First-principles data

| Formula | Symmetry | Case | measured | Theory | Remark | Result |
|---|---|---|---|---|---|---|
| BeGeAsP | Cc | 300 K | - | r²SCAN | - | frequency at which the normalised accumulated lattice thermal conductivity for 100 nm crystallites reaches 50% 94 cm-1; frequency at which the normalised accumulated lattice thermal conductivity for 100 nm crystallites reaches 90% 203 cm-1 |
| Ga4SnO7 | Pmn21 | at 300 K | - | r²SCAN | - | lattice thermal conductivity κL in the a direction 3.2 W/mK; κ_lat (b axis) 3.7 W/mK; c-axis lattice thermal conductivity 4.1 W/mK |
| Gd5Y11O24 | P1 | - | - | r²SCAN and HSE06 | signs depend on the cell's orientation | piezoelectric polarisation per unit strain, e21 -0.02 C m⁻²; piezoelectric polarisation per unit strain, e22 -0.04 C m⁻²; piezoelectric polarisation per unit strain, e23 -0.02 C m⁻²; piezoelectric polarisation per unit strain, e24 0.00 C m⁻²; piezoelectric polarisation per unit strain, e25 0.00 C m⁻²; piezoelectric polarisation per unit strain, e26 0.01 C m⁻² |
| KNaTiO3 | C2/c | holes | - | HSE06 with spin–orbit coupling | - | maximum PF/τ at 300 K 9.3 ×10¹⁰ W/(m K² s); maximum PF/τ at 600 K 24 ×10¹⁰ W/(m K² s); maximum PF/τ at 900 K 33 ×10¹⁰ W/(m K² s) |
| BaIn2F8 | C2/m | at 300 K | - | r²SCAN | - | frequency at which the normalised accumulated lattice thermal conductivity for 100 nm crystallites reaches 50% 74 cm-1; frequency at which the normalised accumulated lattice thermal conductivity for 100 nm crystallites reaches 90% 222 cm-1 |
| orthorhombic TbCoO3 | - | - | volume 10.42 Å³/atom (diffraction) | r²SCAN+U | - | cell volume per atom 10 Å^3/atom |
| orthorhombic Ru2Si3 | - | - | - | r²SCAN | - | averaged Ru self-IFC 335 N/m; averaged Si self-IFC 189 N/m |
| SrRh2B2 | Fddd | holes | - | r²SCAN with spin–orbit coupling | The undoped crystal's own electrons and holes change the coefficient by 10 μV/K or more up to 10²¹ per cm³ at 300 K, up to 10²¹ at 600 K and up to 10²¹ at 900 K, and the second set's often at heavier doping and lower temperature too. Those values hang on the overlap, and on giving electrons and holes the same relaxation time. r2SCAN can close a real gap. HSE06 gives these bands no gap | absolute Seebeck coefficient S(T = 600 K) at doping level N = 1e+18 cm⁻³ 21 μV K⁻¹; absolute Seebeck coefficient S(T = 600 K) at doping level N = 1e+19 cm⁻³ 21 μV K⁻¹; absolute Seebeck coefficient S(T = 600 K) at doping level N = 1e+20 cm⁻³ 22 μV K⁻¹; absolute Seebeck coefficient S(T = 600 K) at doping level N = 1e+21 cm⁻³ 28 μV K⁻¹ |
| Ag6MgF12 | R-3 | - | - | r²SCAN | - | one-dimensional rms displacement of Ag atoms at 298 K 0.118 Å; one-dimensional rms displacement of Mg atoms at 298 K 0.096 Å; one-dimensional rms displacement of F atoms at 298 K 0.143 Å |
| BaRh(PO4)2 | C2/m | - | - | r²SCAN | without LO-TO splitting | highest Γ-point phonon frequency 1148 cm-1 |
| ZnMnInS4 | Imma | 300 K | - | r²SCAN | - | median free path of the heat carriers 85 nm; median velocity of the phonons responsible for heat conduction 3.0 km s⁻¹; median τph (heat carriers) 27 ps |
| IOF3 | P212121 | - | - | r²SCAN+rVV10 and r²SCAN | - | αe 3.73; polaron binding energy for electrons 185 meV; e⁻ polaron eff. mass 2.3 m0; Fröhlich electron-phonon coupling parameter for holes 5.18; hole polaron binding energy 263 meV; mean polar LO phonon energy 47 meV |
| SrMgGe | Pnma | 600 K | - | r²SCAN | - | frequency at which the normalised accumulated lattice thermal conductivity reaches 50% 57 cm-1; frequency at which the normalised accumulated lattice thermal conductivity reaches 90% 105 cm-1 |
| Sr3ZnCoO6 | C2/c | - | - | r²SCAN+U | - | phonon free energy Fph(50 K) 55 meV atom⁻¹; phonon free energy Fph(100 K) 54 meV atom⁻¹; phonon free energy Fph(200 K) 43 meV atom⁻¹; phonon free energy Fph(298 K) 24 meV atom⁻¹; phonon free energy Fph(600 K) -72 meV atom⁻¹; phonon free energy Fph(1000 K) -257 meV atom⁻¹ |
| BaSnV2O8 | C2/m | n-type carriers | - | r²SCAN with spin–orbit coupling | - | absolute Seebeck coefficient S(T = 300 K) at doping level N = 1e+18 cm⁻³ -721 μV K⁻¹; absolute Seebeck coefficient S(T = 300 K) at doping level N = 1e+19 cm⁻³ -523 μV K⁻¹; absolute Seebeck coefficient S(T = 300 K) at doping level N = 1e+20 cm⁻³ -325 μV K⁻¹; absolute Seebeck coefficient S(T = 300 K) at doping level N = 1e+21 cm⁻³ -131 μV K⁻¹ |
| AgRhSe2 | R-3m | n-type carriers | - | HSE06 with spin–orbit coupling | - | absolute Seebeck coefficient S(T = 900 K) at doping level N = 1e+18 cm⁻³ -439 μV K⁻¹; absolute Seebeck coefficient S(T = 900 K) at doping level N = 1e+19 cm⁻³ -423 μV K⁻¹; absolute Seebeck coefficient S(T = 900 K) at doping level N = 1e+20 cm⁻³ -240 μV K⁻¹; absolute Seebeck coefficient S(T = 900 K) at doping level N = 1e+21 cm⁻³ -95 μV K⁻¹ |